formula, symmetry, case, experiment, method, remark, result
beta-Sb2Te3, -, -, "Sb2Te3 (R-3m): volume 31.97 Å³/atom (302 K, diffraction)", PBE+D4, -, volume 31.8 Å^3/atom
trigonal Zn2NCl, "P3m1, no. 156", -1% biaxial strain in the (0001) plane, -, PET-MAD-S 1.6+D3(BJ) (machine-learned potential), -, volume 15.9 Å^3/atom
Ti2S2SeTe, -, "sheet, on the lattice of Zr2S2SeTe", -, PBE, -, electron affinity (EA) 5.12 eV
orthorhombic Si4C3Ge, "Amm2, no. 38", -1% uniaxial strain along [001], -, r2SCAN, -, unit-cell edge length a 3.214 Å; lattice constant b 6.683 Å; c-axis length 9.345 Å; mass per unit volume 3.656 g/cc; average nearest-neighbor distance 1.955 Å; d_min(Ge–first shell) 2.212 Å
monoclinic CuGaSiO4, "Cc, no. 9", +3% biaxial strain in the (001) plane, -, PBE, -, lowest optical-branch frequency at the BZ center (negative for an imaginary mode) 86.34 1/cm
Mo4SSeTe6, P3m1, +1.5% uniaxial strain along [11-20], -, LDA, -, calculated band-gap energy 0.00 eV
wurtzite InN, P63mc, -, "a = 3.533, c = 5.693 Å (hexagonal), density 6.88 g/cm³ (hexagonal, 298 K)", PBE, -, unit-cell edge length a 3.583 Å; c-axis length 5.791 Å; mass per unit volume 6.646 g/cc; average nearest-neighbor distance 2.184 Å; d_min(In–first shell) 2.184 Å; maximum first-shell bond length around indium 2.193 Å
tetragonal Ta2Nb2CN3, "I4/mmm, no. 139", at 2.5 GPa, -, PBEsol, -, average DOS within approximately ±0.2 eV of the Fermi level 0.442 states/eV per atom
Al4Se3S, P3m1, -0.5% biaxial strain in the (0001) plane, -, PBE+D3(BJ), -, lowest optical-branch frequency at the BZ center (negative for an imaginary mode) 23.50 1/cm
trigonal ordered InP0.25As0.75, "P3m1, no. 156", -, -, SevenNet-0 (machine-learned potential), -, B0 44 GPa
vysotskite (PdS), P42/m, at 3 GPa, PdS (P42/m) at ambient pressure: band gap 1.6 eV, HSE03, -, calculated band-gap energy 0.67 eV
cubic Mn6PtGe2O9, "Fm-3m, no. 225", -, -, PBE+U, -, volume 14.2 Å^3/atom
CsTlP2S6, Imm2, -, -, PBEsol, -, unit-cell edge length a 7.078 Å; lattice constant b 9.063 Å; c-axis length 8.344 Å; mass per unit volume 3.671 g/cc; average nearest-neighbor distance 2.296 Å
stannite-type Cu2CoSnS4, -, -, -, r2SCAN, doubtful: it includes the strain energy of another functional's geometry, E_form -0.48 eV/atom
rhombohedral LiDy4ReCd2, "R-3m, no. 166", -, -, SevenNet-l3i5 (machine-learned potential), -, E_form -0.08 eV/atom
hexagonal In2MnFeO6, "P-6m2, no. 187", "+3% biaxial strain in the (0001) plane, other dimensions held", -, PET-OMat-S (machine-learned potential), -, ΔE vs. the undeformed cell 23.88 meV per atom; mean biaxial stress (tension positive) 9.704 GPa